Computed values

## trigonal AlGa₂As₃ (space group #156)
PBE+D3 results
calculated largest spacing between adjacent energy levels near the Fermi level: 0.929 eV
calculated gap between the highest occupied and lowest unoccupied levels: 0.929 eV

## tausonite (TiSrO₃), lanthanum incorporated on the strontium sublattice, 25% La
r2SCANh results
remark: doubtful: the k-mesh, or the interpolation on it, may be too coarse
calculated largest spacing between adjacent energy levels near the Fermi level: 3.102 eV
cell spin magnetic moment: 0.000 μ_B
max. atomic spin moment ms: 0.000 μ_B
experimental value: undoped TiSrO3 (cubic perovskite, Pm-3m): band gap = 3.1 eV

## cubic Na₃AsSe₃ (space group #198), iodine incorporated on the selenium sublattice, 1 in 12
PBEsol0 results
remark: doubtful
calculated largest spacing between adjacent energy levels near the Fermi level: 2.037 eV

## Ge3N4 (space group P31c), C substituting for N (site 4 of 4), 1 in 16
HSE06@PBE results
remark: doubtful
calculated largest spacing between adjacent energy levels near the Fermi level: 2.473 eV

## hexagonal ordered W₀.₅Mo₀.₅Se₂ (space group #187), neutral selenium-on-tungsten antisite, 24-atom cell
PBE+D3(BJ) results
calculated largest spacing between adjacent energy levels near the Fermi level: 0.317 eV
calculated gap between the highest occupied and lowest unoccupied levels: 0.000 eV
experimental value: W0.5Mo0.5Se2 (monolayer, P63/mmc): optical gap = 1.57 eV (monolayer, 300 K, photoluminescence)

## rhombohedral B₂AsSb (space group #160), neutral boron vacancy (next to 3 As and 1 Sb), 28-atom cell
DFT-PBEsol results
calculated largest spacing between adjacent energy levels near the Fermi level: 0.592 eV
calculated gap between the highest occupied and lowest unoccupied levels: 0.000 eV

## monoclinic TiHfPb₂O₆ (space group #6)
DFT-HSE06 results
calculated largest spacing between adjacent energy levels near the Fermi level: 3.677 eV
calculated gap between the highest occupied and lowest unoccupied levels: 3.677 eV

## SnGe2N4 (space group R3m), Ga substituting for Ge (4-fold site), 1 in 8
DFT-PBE results
calculated largest spacing between adjacent energy levels near the Fermi level: 1.365 eV
calculated gap between the highest occupied and lowest unoccupied levels: 0.000 eV